[DFT-PBEsol] TiCo₂Al₂(110) slab (space group I4mm), 6.0 Å thick film: WF = 4.59 eV
[DFT-HSE06] rutile VO2 (space group P42/mnm), (100) surface, 11.3 Å film (remark: doubtful: this k-mesh is coarse for a metal): WF = 6.12 eV; vs expt.: VO2 (P21/c): work function 4.81 eV
[DFT-r2SCAN] Mo₆C₅(110) slab (space group C2/m), 4.4 Å thick film: WF = 3.93 eV
[DFT (LDA)] titanium disulphide (TiS₂) (space group P-3m1), atomically thin sheet, 1L: WF = 5.98 eV
[DFT (LDA)] Zr₃CN₂(10-10) slab (space group P-3m1), 11.3 Å thick film: WF = 3.86 eV
[DFT-PBEsol] SrAl₄(100) slab (space group I4/mmm), 13.2 Å thick film: WF = 3.69 eV; vs expt.: SrAl4 (body-centred tetragonal, I4/mmm): work function 3.05 eV (film, (001) face, UPS secondary electron cutoff)
[DFT-PBE] L12-ordered CuAu₃(111) slab, 9.2 Å thick film: WF = 5.06 eV
[DFT-r2SCAN] nickel thiogallate (NiGa₂S₄), neutral S vacancy (4-fold site) in a sheet, 28-atom supercell (remark: doubtful): WF = 5.39 eV
[DFT-PBE] ScVGe₂Si₂(010) slab (space group Amm2), 7.3 Å thick film: WF = 4.15 eV
[DFT-r2SCAN] fluorite-type PtAl2 (space group Fm-3m), (110) surface, 6.3 Å film (remark: doubtful): WF = 4.59 eV
[revPBE] B32 LiZn(111) slab, 17.8 Å thick film: WF = 2.18 eV
[DFT-PBEsol] MoCo, (101) film, about 8 Å thick ({111} on the underlying cubic axes), with Ni for the outermost Co: WF = 4.96 eV
[DFT-PBEsol] MoGeC₂(11-20) slab (space group P3m1), 4.8 Å thick film: WF = 4.68 eV
[DFT-PBEsol] O3-type sodium thiochromite(11-20) slab (space group R-3m), 3.5 Å thick film: WF = 3.85 eV
[DFT-r2SCAN] B2 ZrOs(110) slab, 7.0 Å thick film: WF = 4.49 eV
[DFT-r2SCAN] AuCuSb (space group Pmm2), (010) surface, 14.7 Å film: WF = 4.67 eV
[DFT-PBEsol] YNi₂Si₂(100) slab (space group I4/mmm), 5.9 Å thick film: WF = 4.19 eV
[DFT (LDA)] Ta₂CN(11-20) slab (space group P3m1), 4.8 Å thick film: WF = 4.14 eV
[DFT-PBEsol] ordered Nb₀.₅Ta₀.₅(100) slab (space group Cmmm), 9.8 Å thick film: WF = 3.73 eV
[DFT-PBE] TiMoN₂(10-10) slab (space group P-3m1), 4.9 Å thick film: WF = 4.28 eV
[DFT-PBEsol] WMo (space group Cmmm), (100) surface, 9.5 Å film: WF = 4.13 eV
[DFT-PBEsol] B2 HfRu (space group Pm-3m), (110) surface, 11.3 Å film: WF = 4.44 eV
[revPBE+D3(BJ)] Ge₃C(11-20) slab (space group P3m1), 3.6 Å thick film: WF = 4.42 eV
[vdW-DF-C09] Ni2Cu3, (001) film, about 12 Å thick ({110} on the underlying cubic axes), with Ag for the outermost Cu: WF = 4.48 eV